DFT results

rhombohedral ordered SnS1.25Se0.75 [R3m], niobium substitutional on tin (Nb_Sn) (next to 3 S and 3 Se), site fraction 1/8 / r2SCAN / a-axis lattice constant 7.496 Å / c lattice constant 18.43 Å / average nearest-neighbor distance at the 6-coordinate dopant site 2.567 Å / change in cell volume per atom -0.513 %
EuGe2-type SrGe2 / PBE / a-axis lattice constant 4.180 Å / c lattice constant 5.172 Å [experiment: a = 4.104, c = 5.165 Å (diffraction)]